CuInMo2O8 (copper indium molybdenum oxide) in C2/c, no. 15 by r2SCAN => atomic volume 11.4 Å3/atom [measured: volume 11.46 Å³/atom (diffraction)]
MoNi5 intermetallic in C2/m, no. 12 by r2SCAN => atomic volume 11.2 Å3/atom
TlPdF6 (thallium palladium fluoride) in P-1, no. 2 by r2SCAN+rVV10 => atomic volume 13.6 Å3/atom
Si2BAs in R3m, no. 160 by r2SCAN => atomic volume 16.9 Å3/atom
betaII-Li2FeSiO4 by r2SCAN+U => atomic volume 10.3 Å3/atom [measured: volume 10.44 Å³/atom (diffraction)]
CsCl-type CsI in Pm-3m, no. 221, treated as non-magnetic by r2SCAN => atomic volume 49.0 Å3/atom [measured: CsI (Pm-3m): volume 47.62 Å³/atom (diffraction)]
Li6Al intermetallic in R-3m, no. 166 by r2SCAN => atomic volume 18.4 Å3/atom
SrNdCuS3 (strontium neodymium copper sulfide) in Pnma, no. 62 by r2SCAN => atomic volume 23.0 Å3/atom
Ce2Fe12Co5 intermetallic in R-3m, no. 166 by r2SCAN => atomic volume 13.7 Å3/atom
RbFeMo2O8 in P-3 by r2SCAN+U+rVV10 => atomic volume 16.1 Å3/atom
Cu8Sn3RuSe4S8 in Cm, no. 8 by r2SCAN => atomic volume 20.4 Å3/atom
SrCu2SnSe4 (strontium copper tin selenide) in I-4, no. 82 by r2SCAN => atomic volume 27.0 Å3/atom
Co4ZnGa11 in P2/m by r2SCAN => atomic volume 15.2 Å3/atom
ZrNi2Si3 (zirconium nickel silicide) in I4/mmm, no. 139 by r2SCAN => atomic volume 13.9 Å3/atom
TbGaO3 (terbium gallium oxide) in Pnma, no. 62, treated as non-magnetic by r2SCAN+rVV10 => atomic volume 11.0 Å3/atom
LiNb5O8 (lithium niobium oxide) in P21/c, no. 14 by r2SCAN => atomic volume 13.4 Å3/atom
In15MoSe16S8 in Cm, no. 8 by r2SCAN+rVV10 => atomic volume 32.3 Å3/atom
tetragonal MnV2O4 in I41/a, no. 88 by r2SCAN+U => atomic volume 11.1 Å3/atom [measured: MnV2O4 (Fd-3m): volume 11.04 Å³/atom (diffraction)]
Ti2V4O9 (titanium vanadium oxide) in P-3c1, no. 165 by r2SCAN+rVV10 => atomic volume 10.1 Å3/atom
Al2Te5 (aluminum telluride) in C2/m, no. 12 by optB86b-vdW => atomic volume 32.0 Å3/atom
Zr7RhPd16Ga8 intermetallic in Fm-3m, no. 225, treated as non-magnetic by r2SCAN => atomic volume 16.2 Å3/atom
LaIn2Bi intermetallic in P4/mmm, no. 123 by r2SCAN+rVV10 => atomic volume 28.1 Å3/atom
ordered Mg0.8Cd0.2Se in P3m1, no. 156 by r2SCAN+rVV10 => atomic volume 26.5 Å3/atom
Sc32CrSb31 in Im-3m by r2SCAN => atomic volume 23.6 Å3/atom